According to GGA-PBEsol, PtAgCuAl intermetallic [Pmmm, no. 47] (ε_[010] = +0.5%, uniaxial) has an atomic volume of 14 A^3/atom.
According to GGA-PBE, Pb₃Si (lead silicide) [R3m, no. 160] has an atomic volume of 37 A^3/atom.
According to PET-OMat-S (machine-learned potential), RuCoNi₃Al₅ intermetallic [Amm2, no. 38] (ε_[010] = -1.5%, uniaxial) has an atomic volume of 12 A^3/atom.
At the CHGNet 0.3.0+D3(BJ) (machine-learned potential) level, BiSeI [Pnma, no. 62] shows an atomic volume of 30 A^3/atom. In the lab, it shows a volume of 32.34 Å³/atom (293 K, diffraction).
At the MS2 level, ordered Si₀.₅Ge₀.₂₅Sn₀.₂₅ [P4̄m2, no. 115] (biaxially strained by -1% in the (001) plane) shows an atomic volume of 24 A^3/atom.
According to GGA-PBE, InAlAsSb [Pmm2] (+1% biaxial strain in the (001) plane) has an atomic volume of 30 A^3/atom.
According to GGA-PBEsol, PtAu [P-6m2] (-0.5% uniaxial strain along [0001]) has an atomic volume of 16 A^3/atom.
At the PBEsol+D3(BJ) level, wurtzite SiC shows an atomic volume of 10 A^3/atom. Experimentally, it has a volume of 10.34 Å³/atom (diffraction).
At the GGA-PBEsol level, Ca₂TiSnO₆ (calcium titanium tin oxide) [P4/mmm, no. 123] shows an atomic volume of 12 A^3/atom.
According to DFT-LDA, Ru₃Si₂ (ruthenium silicide) [P6̄m2, no. 187] has an atomic volume of 14 A^3/atom.
At the GGA-PBEsol level, VNiCu intermetallic [Imm2, no. 44] (ε_[001] = -1.5%, uniaxial) shows an atomic volume of 11 A^3/atom.
At the MACE-MPA-0+D3(BJ) (machine-learned potential) level, Ba₂SrTi₃O₉ (barium strontium titanium oxide) [P3m1, no. 156] (ε_[11̄00] = -2%, uniaxial) shows an atomic volume of 13 A^3/atom.
At the GGA-PBEsol level, Ta₂NbN₃ (tantalum niobium nitride) [P6̄, no. 174] (biaxially strained by +0.5% in the (101̄0) plane) shows an atomic volume of 11 A^3/atom.
At the r2SCAN meta-GGA level, Sr2ZrSnO6 [Fm-3m] shows an atomic volume of 14 A^3/atom.
According to GGA-PBEsol, VCr₂MoN₄ (vanadium chromium molybdenum nitride) [Pmm2, no. 25] has an atomic volume of 9 A^3/atom.
At the PET-OMat-S (machine-learned potential) level, Li₇NbO₆ (lithium niobium oxide) [R3, no. 146] (biaxially strained by -1% in the (0001) plane) shows an atomic volume of 9 A^3/atom.
According to PET-OMat-S (machine-learned potential), ScInAl₄N₆ (scandium indium aluminum nitride) [Cm, no. 8] has an atomic volume of 12 A^3/atom.
At the GGA-PBEsol level, InGaN2 [P3m1] (P3m1 order with 38% unlike pairs) shows an atomic volume of 13 A^3/atom.
At the r2SCAN meta-GGA level, Ge₂In₂STe₄ [Cm, no. 8] (at a pressure of 8 GPa) shows an atomic volume of 25 A^3/atom.
According to PET-OMat-S (machine-learned potential), L12 AlNi₃ (at a pressure of 8 GPa) has an atomic volume of 11 A^3/atom.
According to GGA-PBEsol, Pb3ZrHf2O9 [P4/mmm] has an atomic volume of 14 A^3/atom.
According to GGA-PBEsol, beta-cristobalite SiO₂ [I4̄2d, no. 122] (at a pressure of 7.5 GPa) (remark: doubtful: it relaxed to a cell whose proportions differ from the given one's by over 8%) has an atomic volume of 11 A^3/atom. In experiments on SiO2 (P3221) at ambient pressure, the volume is 12.57 Å³/atom (diffraction).
At the r2SCAN meta-GGA level, TaMoNbWN4 [Pmm2] shows an atomic volume of 11 A^3/atom.
At the r2SCAN meta-GGA level, Pb₂Be₂As₃P [R3m, no. 160] shows an atomic volume of 23 A^3/atom.